{"compound": "ordered GaTe0.5Se0.5", "space_group": "Cm, #8", "system": "atomically thin sheet, thickness 1 layer", "lab value": "GaTe0.5Se0.5 (alloy, monoclinic, C2/m): band gap 1.8 eV (nanostructure, photoluminescence)", "method": "PBE+D3(BJ)", "calculated minimum direct energy gap [eV]": 1.754}
{"compound": "KMo2AgC2", "space_group": "P-6m2", "system": "(11-20) surface, 6.2 Å film", "method": "DFT-PBEsol", "remark": "doubtful", "density of states N(E) averaged over approximately EF ± 0.2 eV [states/eV per atom]": 0.346}
{"compound": "HfMoSi(010) surface", "space_group": "Pnma, #62", "system": "3.5 Å thin film", "method": "DFT-PBE", "E_vac − EF [eV]": 4.0}
{"compound": "Ta4NbMoC6", "space_group": "Cm, #8", "method": "r2SCAN+rVV10", "density of states N(E) averaged over approximately EF ± 0.4 eV [states/eV per atom]": 0.325}
{"compound": "PtPdSi(010) surface", "space_group": "C2/m, #12", "system": "7.9 Å thin film", "method": "DFT-PBEsol", "calculated energy gap [eV]": 0.0}
{"compound": "ordered Sb2Se1.5Te1.5", "space_group": "Cm, #8", "system": "atomically thin sheet, 3L", "method": "r2SCAN+D3(BJ)", "energy of cleavage [J m-2]": 0.3}
{"compound": "zinc-blende InP", "space_group": "F-43m", "system": "(110) surface, 10.4 Å film", "lab value": "bulk InP (F-43m): band gap 1.35 eV (300 K)", "method": "HSE06@PBE", "calculated minimum direct energy gap [eV]": 1.791}
{"compound": "LiAgCl2", "space_group": "R3m", "system": "(11-20) surface, 8.0 Å film", "method": "vdW-DF-cx", "conduction band minimum below the vacuum level [eV]": 3.8}
{"compound": "TiVO4", "space_group": "Pnc2, #30", "method": "WC", "formation energy from the elements [eV atom⁻¹]": -2.9}
{"compound": "Nb2W2S5Se3", "space_group": "P3m1, #156", "system": "bismuth-on-sulfur substitution (BiS) (site 1 of 5), 1/15 substitution", "method": "vdW-DF", "remark": "doubtful: it includes the strain energy of another functional's geometry", "energy of substitution [eV]": 2.6}
{"compound": "ordered W0.5Mo0.5O3", "space_group": "Pm, #6", "system": "atomically thin sheet, 2L", "method": "rev-vdW-DF2", "remark": "doubtful", "ionization potential [eV]": 7.9}
{"compound": "2H-copper indium oxide", "space_group": "P63/mmc, #194", "method": "DFT-HSE06", "calculated largest energy gap near the Fermi level [eV]": 1.746, "calculated highest occupied to lowest unoccupied eigenvalue gap [eV]": 1.746}
{"compound": "InAlPAs", "space_group": "Pmm2, #25", "system": "magnesium-on-aluminum substitution (MgAl), 1/8 substitution", "method": "DFT-r2SCAN", "remark": "doubtful", "energy of substitution [eV]": 0.8}
{"compound": "Li3PS2Se2", "space_group": "Fmm2, #42", "system": "neutral selenium-on-sulfur antisite (SeS), 32 atoms per supercell, pure elements as reference", "method": "rev-vdW-DF2", "remark": "doubtful: it includes the strain energy of another functional's geometry", "energy of formation [eV]": 0.6}
{"compound": "FePtSi4", "space_group": "R-3m", "system": "(11-20) surface, 7.6 Å film", "method": "DFT-PBE", "remark": "doubtful: it includes the strain energy of another functional's geometry", "surface energy γ [J m-2]": 1.4}
{"compound": "Hf4Zr2C3N3", "space_group": "C2/m", "method": "DFT-r2SCAN", "remark": "doubtful: it includes the strain energy of another functional's geometry", "formation energy referenced to the C2/m phases of Zr2CN and Hf2CN [meV per atom]": 1.086}
{"compound": "Ti (titanium)", "space_group": "Cmmm, #65", "system": "hafnium at a substitutional site (HfTi) (14-fold site), 4.17% Hf doping, +3% biaxial strain in the (10-10) plane", "method": "DFT-PBE", "density of states N(E) averaged over approximately EF ± 0.4 eV [states/eV per atom]": 1.205}
{"compound": "NaBiZr2O6", "space_group": "C2/m", "method": "TPSS", "calculated energy gap [eV]": 3.4}
{"compound": "NaLiSiH6(110) surface", "space_group": "F-43m, #216", "system": "5.0 Å thin film", "method": "DFT (LDA)", "remark": "doubtful: it includes the strain energy of another functional's geometry", "surface energy γ [J m-2]": 0.5}
{"compound": "ordered Cd0.5Zn0.5Cl2", "space_group": "C2/m, #12", "system": "atomically thin sheet, 2L", "method": "HSE06@PBE", "conduction band minimum below the vacuum level [eV]": 3.6}
{"compound": "TaWMo", "space_group": "Fmm2, #42", "method": "DFT-PBEsol", "density of states N(E) averaged over approximately EF ± 0.2 eV [states/eV per atom]": 0.476}
{"compound": "CoNiGeSi", "space_group": "Pmc21, #26", "method": "MACE-MPA-0 (machine-learned potential)", "formation energy from the elements [eV atom⁻¹]": -0.4}
{"compound": "epsilon-FeSi", "space_group": "P213", "system": "(001) surface, 6.6 Å film", "method": "DFT-PBEsol", "remark": "doubtful", "mean NN distance [Å]": 2.290, "distance between the top and bottom atomic planes of the slab [Å]": 5.153, "smallest interatomic separation [Å]": 2.277}
{"compound": "Zn3SeTe2(11-20) surface", "space_group": "P3m1, #156", "system": "8.5 Å thin film", "method": "DFT-r2SCAN", "surface energy γ [J m-2]": 0.3}